First-principles data

- AgAu3Bi4O8 in R-3m: evGW@r2SCAN theoretical band-gap energy 1.4 eV
- Ta4Os2NiPdSn4 in I-4, +3% biaxial strain in the (001) plane, other dimensions held: r2SCAN0+SOC theoretical band-gap energy 1.3 eV
- Lu3In5 in Cmmm: HSE06 hybrid DFT theoretical band-gap energy 0.0 eV
- Mo3S2Se4 in P3m1: TASK theoretical band-gap energy 0.5 eV
- AuGaSTe in P3m1, on the lattice of InGaSTe: rev-vdW-DF2 theoretical band-gap energy 0.0 eV
- Ba3Sc2Cu2O5S2 in I4/mmm: DFT (PBEsol) theoretical band-gap energy 1.6 eV; vs measured: band gap = 3.24 eV (powder, diffuse reflectance)
- In2S3 in Cm: DFT (PBEsol) theoretical band-gap energy 0.8 eV; vs measured: In2S3 (I41/amd): band gap = 2.1 eV
- Zn3Al2S5Se in R3, +3% biaxial strain in the (0001) plane: HSE06 hybrid DFT theoretical band-gap energy 3.1 eV
- Na2La2SbCl5 in I4/mmm, on the lattice of Na2La2AsCl5: r2SCAN+rVV10 theoretical band-gap energy 0.0 eV
- NbSn2PtTe7Se in Pm, -1.5% uniaxial strain along [001]: DFT (PBEsol) theoretical band-gap energy 0.0 eV
- HgScAlSe2Te2 in C2, on the lattice of HgAlGaSe2Te2: DFT (PBEsol) theoretical band-gap energy 0.8 eV
- Pt4Cu3Al in I4/mmm: DFT (PBEsol) theoretical band-gap energy 0.0 eV
- TaVPd4Ni2 in C222: PBEsol+DMFT theoretical band-gap energy 0.0 eV
- Pb4CdS2Se3 in R-3m: HSE12s+SOC theoretical band-gap energy 0.4 eV
- C6H4BrNO in P2_1/c, at 2 GPa: DFT-LDA theoretical band-gap energy 2.3 eV
- ScRu2P2 in I4/mmm: DFT-LDA theoretical band-gap energy 0.0 eV
- FeRuGa in P2_1/m: r2SCAN meta-GGA theoretical band-gap energy 0.0 eV
- C9H3BCl4F2N2 in P-1, at 1.5 GPa: DFT-LDA theoretical band-gap energy 1.4 eV
- Cu2ZnSiS4 in Pmn2_1, +4.5% uniaxial strain along [010], other dimensions held: r2SCAN0 theoretical band-gap energy 3.6 eV; vs measured: unstrained Cu2ZnSiS4 (wurtz-stannite, Pmn21): band gap = 2.97 eV (300 K, indirect)
- CoNiCl6 in P-31m: BEEF-vdW theoretical band-gap energy 0.0 eV
- HfZrCu2Ga2 in P-6m2, +1% uniaxial strain along [0001], other dimensions held: BEEF-vdW theoretical band-gap energy 0.0 eV
- Bi2Sb4SeTe8 in P3m1, +6.75% shear strain between [1-100] and [11-20]: DFT-LDA (remark: doubtful: the gap is so narrow that the bands may be crossed or inverted) theoretical band-gap energy 0.1 eV
- Ba2SH2 in I4/mmm: LAK theoretical band-gap energy 2.9 eV
- Ru2Ge in P-62m: HSE06 hybrid DFT theoretical band-gap energy 0.0 eV